Simulation summary

Within TPSS, Al6Si5 (space group R-3c, #167) (-1% uniaxial strain along [0001]) is found to have a volume per atom of 19.1 Å^3/atom.
Within r2SCAN meta-GGA, CuGeF6 (space group P-3, #147) (remark: doubtful) is found to have a volume per atom of 12.1 Å^3/atom.
C5H6O2 (space group P21/c) (at 1.5 GPa) was studied in r2SCAN+D3(BJ), where its volume per atom equals 7.8 Å^3/atom. Measurements on C5H6O2 (P21/c) at ambient pressure find a volume of 9.14 Å³/atom (163 K, diffraction).
Within r2SCAN meta-GGA, Na3Tl3Ga2N6 (space group P-6, #174) is found to have a volume per atom of 15.6 Å^3/atom.
Ti2CrN3 (space group I4/mmm, #139) (-2.25% biaxial strain in the (001) plane) was studied in OFR2, where its volume per atom equals 8.9 Å^3/atom.
Within DFT (PBEsol), InAl5As3P3 (space group P3m1, #156) is found to have a volume per atom of 22.4 Å^3/atom.
ZrTaV4 (space group Pmma, #51) was studied in r2SCAN meta-GGA, where its volume per atom equals 15.7 Å^3/atom.
TiSn2NbTe8 (space group P3m1, #156) was studied in DFT-LDA, where its volume per atom equals 27.2 Å^3/atom.
Ruddlesden-Popper strontium orthostannate (space group I4/mmm, #139) was studied in BEEF-vdW, where its volume per atom equals 15.5 Å^3/atom.
Within DFT (PBEsol), DyCoAl2 (space group Cmcm, #63) is found to have a volume per atom of 16.9 Å^3/atom.
Within PET-OMAD-S+D3(BJ) (machine-learned potential), HfOI2 (space group R3m, #160) (at 0.5 GPa) is found to have a volume per atom of 21.9 Å^3/atom.
Rb2CdGeTe4 (space group I-42m, #121) was studied in BEEF-vdW, where its volume per atom equals 38.4 Å^3/atom.
Nb4Al3Mo2 (space group P-3m1) was studied in HSE06 hybrid DFT, where its volume per atom equals 16.4 Å^3/atom.
Within BLYP, Sc3FeSn (space group Pm-3m, #221) is found to have a volume per atom of 23.0 Å^3/atom.
RbAuF6 (space group R-3) (+1% biaxial strain in the (0001) plane) was studied in DFT (PBEsol), where its volume per atom equals 16.4 Å^3/atom.
PtCu4Ni2 (space group P-1) was studied in PET-OMat-S (machine-learned potential), where its volume per atom equals 12.1 Å^3/atom.
Within DFT (PBEsol), HfSiSe (space group P4/nmm) is found to have a volume per atom of 17.6 Å^3/atom. Experiment gives HfSiSe (P4/nmm) a volume of 18.27 Å³/atom (diffraction).
VMoSi (space group Pnma) was studied in r2SCAN meta-GGA, where its volume per atom equals 14.2 Å^3/atom.
Se2S (space group P1, #1) was studied in HSE06+D3, where its volume per atom equals 32.6 Å^3/atom.
HfPt2P2 (space group P-3m1, #164) was studied in DFT (PBEsol), where its volume per atom equals 16.4 Å^3/atom.
C2H6Zn (space group P21/c, #14) (at 2 GPa) was studied in rVV10, where its volume per atom equals 8.4 Å^3/atom.
Within SevenNet-0 (machine-learned potential), uranium diantimonide (space group P4/nmm, #129) (+1% uniaxial strain along [100]) is found to have a volume per atom of 26.9 Å^3/atom. Experiment gives unstrained USb2 (P4/nmm) a volume of 26.59 Å³/atom (diffraction).
Cs2PbCl5Br (space group I4mm, #107) was studied in mBEEF, where its volume per atom equals 35.3 Å^3/atom.
Y2CuZn4Ga3 (space group P-4m2, #115) (+1% biaxial strain in the (100) plane) was studied in r2SCAN meta-GGA, where its volume per atom equals 17.8 Å^3/atom.